LiOH (P4/nmm): theory against experiment

Lattice constant c. Calculations give 4.564 Å with HSE06, 4.285 Å with PBEsol, 4.556 Å with PBE0, 4.116 Å with r²SCAN+D3(BJ), 4.331 Å with HSEsol, 4.17 Å with r²SCAN+rVV10, 4.579 Å with AM05, 4.067 Å with LDA, 4.27 Å with rev-vdW-DF2, 4.6 Å with PBE, 4.278 Å with optB88-vdW, 4.243 Å with rVV10, 4.206 Å with r²SCAN+D4 and 4.28 Å with r2SCAN. Measurements give 4.33 Å (PH4I type (B10)) and 4.35 Å (tetragonal).

Volume. Calculations give 7.954 Å³/atom with LDA, 8.82 Å³/atom with vdW-DF3-opt2, 9.65 Å³/atom with AM05, 9.93 Å³/atom with B3LYP, 8.66 Å³/atom with SCAN, 9.43 Å³/atom with PBE0, 8.392 Å³/atom with PET-OMat-S+D3(BJ) (machine-learned potential), 9.42 Å³/atom with HSE06, 8.871 Å³/atom with MACE-MPA-0+D3(BJ) (machine-learned potential), 8.5 Å³/atom with r²SCAN+rVV10, 8.84 Å³/atom with PBEsol, 8.79 Å³/atom with r2SCAN, 8.435 Å³/atom with PBE+D3 and 8.47 Å³/atom with PET-OMATPES (a learned potential that was trained on r²SCAN), at its own relaxed structure and not DFT's. Measurements give 9.08 Å³/atom (diffraction).

Formation energy. Calculations give -1.563 eV/atom with vdW-DF-cx, -1.609 eV/atom with PBE+D3(BJ), -1.557 eV/atom with PBE, -1.611 eV/atom with PBE0, -1.673 eV/atom with r²SCAN+D3(BJ), -1.619 eV/atom with rev-vdW-DF2, -1.607 eV/atom with HSE06, -1.796 eV/atom with LDA, -1.595 eV/atom with SevenNet-l3i5+D3(BJ) (machine-learned potential), -1.662 eV/atom with r²SCAN+rVV10, -1.64 eV/atom with HSEsol, -1.726 eV/atom with MACE-MPA-0+D3(BJ) (machine-learned potential), -1.588 eV/atom with PBEsol and -1.642 eV/atom with r2SCAN. In the lab it is -484.93 kJ/mol, or -1.6753 eV/atom (formation enthalpy, 298.15 K) and -487.23 kJ/mol, or -1.6833 eV/atom (formation enthalpy, 298 K).

Lattice constant a. Calculations give 3.497 Å with r²SCAN+rVV10, 3.486 Å with r²SCAN0, 3.487 Å with HSEsol, 3.525 Å with HSE06, 3.501 Å with r²SCAN+D4, 3.422 Å with LDA, 3.518 Å with PBEsol, 3.486 Å with r²SCAN+D3, 3.529 Å with rev-vdW-DF2, 3.568 Å with PBE, 3.518 Å with r2SCAN, 3.524 Å with PBE0, 3.518 Å with vdW-DF3-opt2 and 3.527 Å with optB88-vdW. Experiment gives 3.55 Å (tetragonal), 3.56 Å (PbO type), 3.546 Å (diffraction) and 3.557 Å (tetragonal).

Density. Calculations give 1.49 g/cm³ with optB86b-vdW, 1.47 g/cm³ with rev-vdW-DF2, 1.51 g/cm³ with r2SCAN, 1.59 g/cm³ with r²SCAN+D3(BJ), 1.41 g/cm³ with HSE06, 1.56 g/cm³ with r²SCAN+rVV10, 1.54 g/cm³ with r²SCAN+D4, 1.62 g/cm³ with HSE06+D3, 1.575 g/cm³ with PBE+D3(BJ), 1.52 g/cm³ with SCAN and 1.36 g/cm³ with PBE. Measurements give 1.46 g/cm³ and 1.45 g/cm³ (tetragonal).

Highest zone-center phonon (calculated without LO-TO splitting). Calculations give 3797 cm⁻¹ with LDA, 3732 cm⁻¹ with PBEsol+D3(BJ)-ATM, 3781 cm⁻¹ with PBE+D3(BJ), 3856 cm⁻¹ with r²SCAN+D3(BJ) and 3835 cm⁻¹ with r²SCAN+rVV10. Measurements give 3678 cm⁻¹ (powder, infrared absorption).